DFT results

hybrid DFT (HSE06) run on Li₂TlAsS₄ [I-42m, no. 121], (100) plane strained biaxially by +0.5% finished: average volume per atom = 22.9 Å3/atom
OFR2 run on V4Fe5Ga [P4/mmm] finished: average volume per atom = 11.5 Å3/atom
DFT (PBEsol) run on Cu₃As₂O₈ [P-1, no. 2] (remark: not the ground state) finished: average volume per atom = 11.9 Å3/atom; vs experiment: Cu3As2O8 (P21/c): volume 11.89 Å³/atom (diffraction)
MACE-MPA-0 (machine-learned potential) run on Hf₂V₆SiGe₃ [C2, no. 5] finished: average volume per atom = 15.4 Å3/atom
DFT-LDA run on gallium dibromide [C2/m, no. 12], at p = 1.5 GPa finished: average volume per atom = 27.2 Å3/atom
DFT (r2SCAN) run on La₂CoNiCu₂Si₄ [P4mm, no. 99], (110) plane strained biaxially by -1.5% finished: average volume per atom = 16.2 Å3/atom
DFT (PBEsol) run on Ca₃LaRh₄Sn₈ [Cm, no. 8], at p = 1 GPa finished: average volume per atom = 21.7 Å3/atom
DFT-LDA run on SnFe₃ [Pm-3m, no. 221] finished: average volume per atom = 12.8 Å3/atom; vs experiment: SnFe3 (P63/mmc): volume 13.98 Å³/atom (diffraction)
r2SCAN+rVV10 run on LaCrCl₂F₄ [I4/mmm, no. 139], AFM stacking of FM (101) layers finished: average volume per atom = 22.7 Å3/atom
hybrid DFT (HSE06) run on Al₂PAs [R3m, no. 160], (10-10) plane strained biaxially by -0.8% finished: average volume per atom = 21.4 Å3/atom
DFT (r2SCAN) run on Cd₅S₄Se [R3m, no. 160] finished: average volume per atom = 26.1 Å3/atom
PET-OMat-S (machine-learned potential) run on CsNbS₂ [P-6m2, no. 187] finished: average volume per atom = 23.0 Å3/atom